Simulation summary

When IrLa₂OsSi₄ in Amm2 is calculated with AM05, the DOS near E_F (about ±0.2 eV) is 0.447 states/eV per atom.
We ran MS0 on GaMoNi₂ in P4/mmm and found that its DOS near E_F (about ±0.2 eV) is 0.772 states/eV per atom and its ⟨v_F⟩ is 3.946 10⁵ m/s.
We ran DFT-r2SCAN on C₂Si₅Sn₃ in Cm (-1% [010] uniaxial strain) and found that its DOS near E_F (about ±0.2 eV) is 0.166 states/eV per atom and its longitudinal stress in uniaxial tension (+) or compression (−) is -1.336 GPa.
Experiment gives Co (cubic close-packed (fcc), nanocrystalline, Fm-3m) an ordered moment of 1.8 μB (film, 21.6 nm, for Co, 300 K, SQUID magnetometry). We ran AM05 on fcc Co and found that its DOS near E_F (about ±0.2 eV) is 1.111 states/eV per atom, its ⟨v_F⟩ is 3.835 10⁵ m/s, its spin polarization near E_F is -73.59 % and its maximum local spin moment is 1.664 μ_B.
We ran DFT-PBEsol on CMoNbSn in P3̄m1 and found that its DOS near E_F (about ±0.2 eV) is 0.555 states/eV per atom, its shear modulus (VRH average) is 79.50 GPa, its Young's modulus (Voigt–Reuss–Hill average) is 209.1 GPa, its C11 is 282.9 GPa, its C12 is 133.1 GPa and its C13 is 141.3 GPa.
We ran DFT-r2SCAN on C₂FeP₂Ru₃Sc₂ in Cm (under biaxial strain of +1.6% in the (100) plane, other dimensions fixed) and found that its DOS near E_F (about ±0.2 eV) is 0.388 states/eV per atom, its E_strain is 8.913 meV atom⁻¹ and its average in-plane stress (tensile positive) is 6.632 GPa.
When Bi₂MgSn in P4/mmm is calculated with DFT-PBEsol (remark: doubtful), the DOS near E_F (about ±0.2 eV) is 0.525 states/eV per atom and the ⟨v_F⟩ is 7.792 10⁵ m/s.
We ran DFT-HSE06 on Ca₂GaPd₆ in C2/m and found that its DOS near E_F (about ±0.2 eV) is 0.242 states/eV per atom.
When Au₄Hg₂Y in I4/mmm is calculated with DFT-PBEsol, the DOS near E_F (about ±0.2 eV) is 0.409 states/eV per atom.
When PdCu2Al in P4/mmm is calculated with AM05, the DOS near E_F (about ±0.2 eV) is 0.421 states/eV per atom and the ⟨v_F⟩ is 6.390 10⁵ m/s.
When B₂In₃Sb₅ in I4̄m2 is calculated with DFT-r2SCAN, the DOS near E_F (about ±0.2 eV) is 0.087 states/eV per atom.
When Cu₂GeSTe₂ in Imm2 ([100]–[010] shear strain: +1.5%) is calculated with r2SCAN+SOC, the DOS near E_F (about ±0.2 eV) is 0.234 states/eV per atom.
We ran r2SCAN+rVV10 on AgBrPbS in P4/nmm and found that its DOS near E_F (about ±0.2 eV) is 0.143 states/eV per atom.
When NbTa₃ in Cmcm is calculated with MS-B86bl, the DOS near E_F (about ±0.2 eV) is 1.327 states/eV per atom.
When BiIrTi₆ in Pm3̄ is calculated with DFT-HSE06, the DOS near E_F (about ±0.2 eV) is 0.447 states/eV per atom, the shear modulus (VRH average) is 63.50 GPa, the Young's modulus (Voigt–Reuss–Hill average) is 166.9 GPa, the C11 is 268.7 GPa, the C12 is 90.39 GPa and the C44 is 50.46 GPa.
When Cu2AuSn in R3m (at 2.5 GPa) is calculated with DFT-HSE06, the DOS near E_F (about ±0.2 eV) is 0.185 states/eV per atom.
When TiNiCo2 in P4/mmm (at 7.5 GPa) is calculated with SCAN (remark: doubtful), the DOS near E_F (about ±0.2 eV) is 0.393 states/eV per atom, the ⟨v_F⟩ is 3.772 10⁵ m/s, the spin polarization near E_F is -85.37 % and the maximum local spin moment is 1.323 μ_B.
We ran DFT-PBEsol on CdMnPSr in P4/nmm and found that its DOS near E_F (about ±0.2 eV) is 0.672 states/eV per atom, its spin polarization near E_F is -41.37 % and its maximum local spin moment is 1.374 μ_B.
When CuI₆Rh in C2/m is calculated with r2SCAN+D3(BJ), the DOS near E_F (about ±0.2 eV) is 0.655 states/eV per atom.
We ran DFT-r2SCAN on Nb₃Ru₄Ta in P4/mmm and found that its DOS near E_F (about ±0.2 eV) is 0.832 states/eV per atom, its shear modulus (VRH average) is 81.52 GPa, its Young's modulus (Voigt–Reuss–Hill average) is 219.9 GPa, its C11 is 421.1 GPa, its C12 is 138.4 GPa and its C13 is 175.5 GPa.
When Mg₇Pb in P6̄m2 is calculated with SCAN, the DOS near E_F (about ±0.2 eV) is 0.432 states/eV per atom.
When L12 NbRu3 in Pm-3m (-2.4% uniaxial strain along [110]) is calculated with DFT-PBEsol, the DOS near E_F (about ±0.2 eV) is 1.103 states/eV per atom, the ⟨v_F⟩ is 4.786 10⁵ m/s and the longitudinal stress in uniaxial tension (+) or compression (−) is -9.537 GPa.
We ran DFT-PBEsol on Ca3Y in P4/nmm and found that its DOS near E_F (about ±0.2 eV) is 1.353 states/eV per atom.
We ran SOGGA11 on Ag₄Cu₄Rh in I4/mmm and found that its DOS near E_F (about ±0.2 eV) is 0.387 states/eV per atom.